Computed values

According to PBE+D3(BJ), Ga₄TeSeS₂ [P3m1] (remark: without LO-TO splitting) has a highest optical phonon frequency at Γ of 318 cm^-1.

At the PET-OMat-S (machine-learned potential) level, low clinoenstatite MgSiO$_3$ (uniaxial strain ε = +3.6% along [100]) shows a ΔE vs. the undeformed cell of 7.717 meV per atom and a uniaxial stress σ (positive in tension) of 6.517 GPa.

According to non-SCC DFTB (tight binding), 4H-SiC (under biaxial strain of -1.2% in the (0001) plane) (remark: without LO-TO splitting) has a highest optical phonon frequency at Γ of 853 cm^-1. When unstrained SiC (3-layer polytype, F-43m) is measured, the highest zone-centre phonon is 795 cm⁻¹ (Raman).

According to HSE06@PBE, GaAlIn₃As₅ [Cm] (-0.5% uniaxial deformation along [010]) has a computed bandgap energy of 0.84 eV.

At the HSE06@PBE level, Sn$_2$LuRbO$_6$ [Amm2] (under 1.5 GPa pressure) shows a computed lowest direct band-gap energy E$_{dir}$ of 3.840 eV.

At the PBE+D3(BJ) level, ReMo$_2$NbS$_8$ [Imm2] (under biaxial strain of -0.75% in the (010) plane) shows a lattice parameter a of 3.137 Å, a b-axis lattice constant of 24.24 Å, a lattice constant c of 5.435 Å, a volumetric mass density of 5.845 g/cc, an average nearest-neighbor distance of 2.394 Å and a minimum first-shell distance around S of 2.385 Å.

According to r2SCAN meta-GGA, Au$_5$Pd$_3$ [P4mm] (remark: doubtful: it includes the strain energy of another functional's geometry) has a heat of formation of -0.06 eV per atom.

At the DFT (PBEsol) level, In$_2$AuAg$_5$ [C222] (uniaxial strain ε = -1.6% along [010]) shows a distance from silver to the furthest atom in its first coordination sphere of 2.936 Å and a mean ε$_{trans}$ of 0.683 %.

According to SevenNet-0 (machine-learned potential), Pt$_3$Fe [P4/mmm] (under 6 GPa pressure) has a volume of 14.3 Å3/atom. Experiment gives Pt3Fe (Pm-3m) at ambient pressure a volume of 14.42 Å³/atom (diffraction).

At the DFT-LDA level, Ni$_3$Cs$_2$P$_2$I$_2$ [Fmm2] (under 2 GPa pressure) shows a computed lowest direct band-gap energy E$_{dir}$ of 0.876 eV.

At the DFT (PBEsol) level, BiFeSrBaO$_6$ [F$\bar{4}$3m] (under biaxial strain of +3.6% in the (001) plane) (remark: not the ground state) shows a highest spin magnetic moment among all atomic sites of 2.550 Bohr magnetons and an average in-plane stress (tensile positive) of 8.558 GPa.

At the DFT (PBE) level, NiPtCoFe [Pmmm] (under biaxial strain of -0.8% in the (001) plane) shows a lattice parameter a of 3.612 Å, a b-axis lattice constant of 3.626 Å, a lattice constant c of 3.771 Å, a volumetric mass density of 12.39 g/cc, an average nearest-neighbor distance of 2.559 Å and a minimum first-shell distance around Pt of 2.559 Å.

At the DFT (PBE) level, Pb$_2$SbVO$_6$ [Amm2] shows an electronic DOS in a window of about ±0.2 eV centered on the Fermi energy of 0.293 states/eV per atom, a spin polarization around the Fermi energy of 84.10 % and a highest spin magnetic moment among all atomic sites of 1.375 Bohr magnetons.

At the DFT (PBEsol) level, antifluorite Rb$_2$Te (remark: doubtful) shows a hole effective mass m$_h$* harmonically averaged over directions of 2.162 m0.

According to DFT-LDA, In2Fe2CSe [P4mm] (+0.8% biaxial strain in the (001) plane) has an electronic DOS in a window of about ±0.2 eV centered on the Fermi energy of 0.534 states/eV per atom.

At the MS2 level, bcc Nb shows a volume of 17.7 Å3/atom. Measurements on it find a volume of 18.07 Å³/atom (diffraction).

According to PET-OMat-S (machine-learned potential), Ti3IrSi4 [Pm] has a lowest zone-centre optic mode frequency (negative when imaginary) of 104.5 cm^-1.

According to r2SCAN meta-GGA, inverse spinel MgGa2O4 [Imma] (-2.4% uniaxial strain along [010]) has a lattice parameter a of 5.823 Å, a b-axis lattice constant of 5.757 Å, a lattice constant c of 8.335 Å, a volumetric mass density of 5.414 g/cc, an average nearest-neighbor distance of 1.901 Å and a minimum first-shell distance around Ga of 1.843 Å. Experimentally, unstrained MgGa2O4 (spinel, Fd-3m) has a density of 5.317 g/cm³ (single crystal, X-ray density).

At the DFT-LDA level, Zr$_3$HfC$_2$N$_2$ [Cm] (under biaxial strain of -3% in the (001) plane) shows a distance from carbon to the furthest atom in its first coordination sphere of 2.300 Å and an ε$_{zz}$ (z normal to the (001) plane) of 1.714 %.

According to optB86b-vdW, NbYO$_4$ [P2/c] has a computed lowest direct band-gap energy E$_{dir}$ of 3.732 eV. In experiments on NbYO4 (monoclinic fergusonite, C2/c), the band gap is 4.55 eV (powder, UV-vis diffuse reflectance).

At the GFN1-xTB (tight binding) level, Al$_3$P$_2$As [P3m1] (uniaxial strain ε = -0.5% along [0001]) shows a volume of 21.4 Å3/atom.

At the DFT (PBE) level, Al$_2$Cu$_3$S$_6$ [R3] shows an electronic DOS in a window of about ±0.4 eV centered on the Fermi energy of 0.539 states/eV per atom.

According to PBE+D3(BJ), InB3N4 [Imm2] has a volume of 11.4 Å3/atom.

According to r2SCAN meta-GGA, BiSb [R3m] has a volumetric mass density of 8.031 g/cc, an average nearest-neighbor distance of 3.002 Å, a lattice parameter a of 4.449 Å, a lattice constant c of 11.97 Å and a closest interatomic contact involving bismuth of 3.002 Å. In the lab, BiSb (R-3m) shows a density of 8.392 g/cm³ (284.15 K, specific gravity of Bi-Sb alloy).

At the revPBE level, NbCrS$_4$ [Cmmm] (FM ordering) shows a volume of 19.7 Å3/atom.

At the DFT-LDA level, SnSiGeO6 [P1] shows a hole effective mass m$_h$* harmonically averaged over directions of 3.477 m0.

According to DFT-LDA, PtTe [R$\bar{3}$m] (under biaxial strain of +2% in the (0001) plane) has an electronic DOS in a window of about ±0.2 eV centered on the Fermi energy of 0.502 states/eV per atom and an average v$_F$ of 7.827 10⁵ m/s.

At the DFT-LDA level, SnCdSe$_2$ [P4mm] shows an average v$_F$ of 4.305 10⁵ m/s.

At the rev-vdW-DF2 level, TlSbPF [R3m] (uniaxial strain ε = -1.5% along [1$\bar{1}$00]) shows a volume of 23.8 Å3/atom.

According to vdW-DF-cx, AlSc$_2$N$_3$ [I$\bar{4}$m2] has a single-crystal elastic constant C13 of 140.2 GPa, a single-crystal elastic constant C33 of 204.2 GPa, a single-crystal elastic constant C44 of 70.64 GPa, a Poisson's ratio (Hill) of 0.351, a polycrystalline longitudinal sound velocity of 8.264 km/s and a polycrystalline transverse sound velocity of 3.955 km/s.

At the r2SCAN meta-GGA level, GaInPSb [Pmm2] shows a volume of 27.2 Å3/atom.

At the r2SCAN meta-GGA level, Co$_4$NbTi [F$\bar{4}$3m] shows an electronic DOS in a window of about ±0.2 eV centered on the Fermi energy of 1.429 states/eV per atom.